Simulation summary

LiIO3 (P63)
functional: HSE06+D3
calculated minimum vertical gap between the valence and conduction bands: 5.27 eV

bismuth magnesium vanadium oxide (BiMg2VO6) (Pnma, No. 62)
functional: r2SCAN0
calculated minimum vertical gap between the valence and conduction bands: 5.72 eV

spinel MnCr2S4 (Fd-3m)
functional: MS2
calculated minimum vertical gap between the valence and conduction bands: 0.89 eV

Ba2ZnV2O8 (P21/c), on the r2SCAN structure
functional: PBE0
calculated minimum vertical gap between the valence and conduction bands: 5.93 eV

phenacite-type lithium molybdate
functional: DFT (PBE)
calculated minimum vertical gap between the valence and conduction bands: 4.41 eV

double perovskite barium magnesium tungstate (Fm-3m, No. 225), using the r²SCAN-relaxed structure
functional: DD-RSH-CAM with spin-orbit coupling
calculated minimum vertical gap between the valence and conduction bands: 5.57 eV

Bi3O4Cl (C2/c, No. 15), using the r²SCAN-relaxed structure
functional: LC-ωPBE
calculated minimum vertical gap between the valence and conduction bands: 8.45 eV

bismuth titanium oxide (Bi12TiO20) (I23, No. 197), using the r²SCAN-relaxed structure
functional: DD-r2SCANH with spin-orbit coupling
calculated minimum vertical gap between the valence and conduction bands: 3.99 eV

KYTe2O6 (Pnma, No. 62), using the r²SCAN-relaxed structure
functional: HISS
calculated minimum vertical gap between the valence and conduction bands: 4.70 eV

Cs2AgBiBr6 (Fm-3m), on the r2SCAN+rVV10 structure
functional: G0W0@PBE
calculated minimum vertical gap between the valence and conduction bands: 3.63 eV
experiment: Cs2AgBiBr6 (Fm-3m): smallest direct gap = 2.5 eV (film, optical absorption)

CuLa3O2S3 (Pnma, No. 62), using the r²SCAN-relaxed structure
functional: mBJ
calculated minimum vertical gap between the valence and conduction bands: 1.46 eV

lithium perchlorate (Pnma, No. 62)
functional: r2SCAN0
calculated minimum vertical gap between the valence and conduction bands: 9.96 eV

VAlTe2O8 (P21/c, No. 14), cell and ions relaxed in r2SCAN+rVV10
functional: HSE06 with spin-orbit coupling
calculated minimum vertical gap between the valence and conduction bands: 3.93 eV
experiment: band gap = 2.9 eV (UV-vis diffuse reflectance)

titanium trisulfide (P21/m, No. 11), cell and ions relaxed in r2SCAN+rVV10
functional: evGW0
calculated minimum vertical gap between the valence and conduction bands: 1.32 eV
experiment: band gap = 0.9 eV (77 K, photocurrent spectroscopy)

rock-salt silver bromide, using the r²SCAN-relaxed structure
functional: r2SCANh
calculated minimum vertical gap between the valence and conduction bands: 3.86 eV
experiment: AgBr (phase not stated): smallest direct gap = 4.44 eV (4.2 K, exciton peak plus binding energy, optical absorption)

thallium lead telluride (Tl4PbTe3) (I4/mcm, No. 140)
functional: HSEsol
calculated minimum vertical gap between the valence and conduction bands: 0.19 eV
experiment: band gap = 0.19 eV (tetragonal, single crystal, ellipsometry / UV-vis diffuse reflectance)